First-principles data

r²SCAN run on K4ZnOS2 in P21/c, (11-1) surface finished: ionization potential = 3.1 eV
Boltzmann equation in r2SCAN+U, with Si's mass set to 178.5 run on NiSiO3 in R-3, rhombohedral, temperature: 300, mass of: Si, mass: 178.5 (remark: without scattering by spins) finished: r2SCAN+U phonon thermal conductivity in the b direction at room temperature from the Boltzmann transport equation with one element's atomic mass changed = 21.67 W/(m·K), lattice thermal conductivity along the c axis at room temperature (BTE, r2SCAN+U, one element's mass altered) = 16.32 W/(m·K)
r²SCAN run on Mg30CdZnO32 in P4/mmm finished: aa component of the lattice thermal conductivity tensor at room temperature (BTE with r2SCAN force constants) = 21.61 W/(m·K), BTE-calculated b-direction phonon thermal conductivity κph at room temperature in r2SCAN = 21.61 W/(m·K), lattice thermal conductivity along the c axis at room temperature (BTE, r2SCAN) = 20.42 W/(m·K), r2SCAN BTE mean free path Λ50 at 50% thermal conductivity accumulation at room temperature = 323.9 nm, κL (avg., isotopically pure, 300 K, r2SCAN-BTE) = 22.12 W/(m·K), r2SCAN BTE 4ph share of heat-carrying phonon scattering at room temperature = 3.6 %
r²SCAN run on LiBa3GaP2H2S in Pmm2, orthorhombic finished: D_calc = 4.42 g/cc, formation energy with respect to competing phases = 52 meV per atom, E_coh = 3.61 eV per atom
r2SCAN+U run on Mg11NiO12 in P4/mmm, tetragonal, temperature: 300, grain: 20 (remark: without scattering by spins) finished: lattice thermal conductivity along the most conductive direction at room temperature (BTE, r2SCAN+U) = 32.50 W/(m·K), directionally averaged isotopically pure lattice thermal conductivity κ_lat at room temperature from the Boltzmann transport equation with r²SCAN+U = 34.35 W/(m·K), a-axis lattice thermal conductivity κ_lat at room temperature (r2SCAN+U, phonon BTE) = 32.50 W/(m·K), lattice thermal conductivity along the b axis at room temperature (BTE, r2SCAN+U) = 32.50 W/(m·K), phonon thermal conductivity in the c direction at room temperature from the BTE with r2SCAN+U force constants = 29.71 W/(m·K)
HSE run on Cs2LiBiO3 in P21/m, monoclinic finished: calculated Eg = 3.9 eV
r2SCAN, Reuss's bound at 300 K run on GdAlO3 perovskite in Pnma, orthorhombic finished: Reuss bulk modulus KR at room temperature (r2SCAN) = 194.3 GPa [experiment: bulk modulus = 191 GPa (orthorhombic perovskite, single crystal, single-crystal XRD)]
r2SCAN+rVV10 run on CsAu in Fm-3m, cubic, (100) surface plane finished: surface energy = 0.2 J/m2